Computed values

## HgBrI in Cmc21, No. 36, at 4 GPa
DD-RSH-CAM results
calculated smallest direct gap: 2.392 eV
median energy of the optical transitions: 6.325 eV
observed: HgBrI (alloy, Cmc21) at ambient pressure: band gap 2.7 eV (approximate absorption edge from UV-vis diffuse reflectance)

## chalcopyrite CdGeAs2 in I-42d, No. 122
PET-OMat-S (machine-learned potential) results
volume: 26.4 Å³ per atom

## ZnO in R3m, No. 160, under biaxial strain of -1% in the (10-10) plane
CHGNet 0.3.0 (machine-learned potential) results
volume: 12.3 Å³ per atom
observed: unstrained ZnO (P63mc): volume 11.80 Å³/atom (diffraction)

## ordered In0.8Al0.2P0.8As0.2 in R3m, No. 160
PET-OMAD-S+D3(BJ) (machine-learned potential) results
lowest optical phonon at the zone centre (negative if imaginary): 33.43 cm⁻¹

## Ga3Al5N7P in P3m1, No. 156
SevenNet-0 (machine-learned potential) results
volume: 11.9 Å³ per atom

## V3Fe in Pm-3n, No. 223
hybrid DFT (HSE06) results
formation energy: 0.15 eV per atom

## TiFe4Ir in F-43m, No. 216
MACE-MPA-0 (machine-learned potential) results
remark: without LO-TO splitting
highest zone-center phonon: 284 cm⁻¹

## FePd2Ni6 in C2/m
DFT (PBEsol) results
volume: 11.5 Å³ per atom

## ZrSiC2 in P63mc, No. 186
B3LYP results
calculated smallest direct gap: 2.075 eV

## NbMn2Ga in Fm-3m, No. 225, FM
MVS results
density of states within about 0.4 eV of the Fermi level: 0.599 states/eV per atom
spin polarisation near the Fermi level: 5.65 %
largest spin moment on one atom: 3.064 μB

## Fe2NiB in I-4, +0.5% uniaxial strain along [001]
PBEsol+DMFT results
calculated band gap: 0.00 eV

## Li4LuSc3Te8 in C2/m, No. 12
DFT (PBEsol) results
hole mass (harmonic mean over directions): 0.230 m_e
shear modulus (Hill average): 30.36 GPa
Young's modulus (Hill average): 75.25 GPa
Poisson's ratio (Hill average): 0.239
longitudinal speed of sound in a polycrystal: 3.969 km/s

## Cs2Ag2HfS4 in C222, No. 21
hybrid DFT (HSE06) results
calculated band gap: 3.02 eV

## Sn2Si7C in R3m, No. 160
revTPSS results
density of states within about 0.2 eV of the Fermi level: 0.113 states/eV per atom

## Ag2CdGeS3Te in Pc, No. 7
PET-OMAD-S (machine-learned potential) results
bulk modulus: 35 GPa

## AuInGeSe2S2 in C2, No. 5, [100] axis strained by +1.6%, remaining dimensions unchanged
DFT (r2SCAN) results
electron effective mass: 0.16 electron masses